We ran DFT (PBE) on RuNiAl2(110) (#123) (film thickness 6.4 Å) and found that its vacuum work function is 4.75 eV.
We ran DFT-LDA on Ba3Cd2Sb4(010) (#12) (film thickness 4.9 Å) and found that its computed direct gap E_g,dir is 0.644 eV.
We ran DFT (PBEsol) on NaSi2N3(110) (#36) (film thickness 14.3 Å) and found that its computed band gap E_g is 3.17 eV.
We ran DFT (PBE) on nickel monosilicide(010) (#59) (film thickness 11.4 Å) and found that its vacuum work function is 4.89 eV. Measurements on NiSi (Pnma) find a work function of 4.82 eV.
When cubic indium phosphide(110) (#216) (film thickness 8.3 Å) is calculated with DFT (PBEsol), the γ_surf is 0.67 J/m^2. Experimentally, it has a surface energy of 0.86 J/m² (single crystal, (110) face, indentation bend fracture).
We ran AM05 on Ga(Al) in Sc2InAlN4 (#12) (1 of 4 replaced) (remark: doubtful: it includes the strain energy of another functional's geometry) and found that its substitution energy is 2.00 eV.
We ran DFT (PBEsol) on Ta3NbO10 (#6) and found that its ρ is 6.837 g/cm3, its mean nearest-neighbor separation is 1.893 Å, its cell length a is 3.887 Å, its unit cell dimension b is 3.834 Å, its length of lattice vector c is 12.97 Å and its conventional unit-cell parameter β is 90.05 °.
We ran DFT (PBEsol) on Sn3GeF8 (C2) and found that its ρ is 4.752 g/cm3, its mean nearest-neighbor separation is 2.068 Å, its cell length a is 7.012 Å, its unit cell dimension b is 7.131 Å, its length of lattice vector c is 8.123 Å and its conventional unit-cell parameter β is 92.15 °.
We ran MACE-MPA-0+D3(BJ) (machine-learned potential) on V(Be)⁰ in beryllium selenide (#186) (in-plane strain: -3% biaxial, plane: (0001), cell size: 36 atoms, μ_Se at the Se-rich limit) and found that its defect formation enthalpy ΔH_f is 1.63 eV.
We ran DFT (PBE) on K2TaBiO6 (#225) (remark: doubtful) and found that its computed band gap E_g is 0.28 eV.
We ran PET-MAD-S 1.6 (machine-learned potential) on MgPbSSe (#160) and found that its Hill-averaged shear modulus G_H is 33.02 GPa, its aggregate Young's modulus Y (VRH) is 83.37 GPa, its elastic stiffness coefficient c11 is 96.25 GPa, its elastic stiffness coefficient c12 is 36.53 GPa, its elastic stiffness coefficient c13 is 39.25 GPa and its elastic stiffness coefficient c33 is 104.4 GPa.
We ran DFT (PBEsol) on the (11-20) surface of HfZrCN (R3m) (6.5 Å film) and found that its γ_surf is 3.35 J/m^2.
We ran DFT (PBE) on HfZrGe2O8 (#82) and found that its ΔE_f is -2.58 eV/atom.
When Pb2Ge2S3Te3 (#8) is calculated with DFT-LDA, the mean nearest-neighbor distance d_NN(S) is 2.441 Å.
We ran DFT (PBEsol) on cubic tin telluride and found that its average volume per atom is 30.9 Å³ per atom. When SnTe (Fm-3m) is measured, the volume is 31.55 Å³/atom (diffraction).
When the (100) surface of LiMnAs (P4/nmm) (3.8 Å film) is calculated with MACE-MPA-0 (machine-learned potential) (remark: not the ground state), the γ_surf is 0.70 J/m^2.